Calculated properties

DFT (PBE) run on trigonal Si2CGe(11-20) surface (#156), film thickness 8.7 Å (remark: doubtful: the gap is so narrow that the bands may be crossed or inverted) finished: calculated lowest direct bandgap = 0.247 eV
PBE0@PBE run on triclinic BiInI2Br4 (#1), free-standing 2D crystal, 3 monolayers finished: calculated lowest direct bandgap = 3.742 eV
DFT (LDA) run on In2O2ClBr (Pmm2), sheet, 1 layer finished: calculated lowest direct bandgap = 2.535 eV
DFT (PBE) run on monoclinic Li2AgBr3(010) surface (#12), film thickness 12.0 Å finished: calculated lowest direct bandgap = 2.634 eV
hybrid DFT (HSE06) run on rock-salt SnSe(001) surface (#225), film thickness 17.8 Å finished: calculated lowest direct bandgap = 0.368 eV; vs lab value: bulk SnSe (orthorhombic layered Pmcn, Pnma): smallest direct gap = 1.05 eV (300 K, polarised white-light reflection/transmission)
DFT (PBEsol) run on orthorhombic B3Sb2As(100) surface (#44), film thickness 3.6 Å finished: calculated lowest direct bandgap = 1.215 eV
revPBE run on rhombohedral ZrSiC2(11-20) surface (#160), film thickness 9.9 Å finished: calculated lowest direct bandgap = 0.921 eV
PBE+D3(BJ) run on monoclinic BiInSb2Te6 (#8), free-standing 2D crystal, 1L (remark: doubtful) finished: calculated lowest direct bandgap = 0.808 eV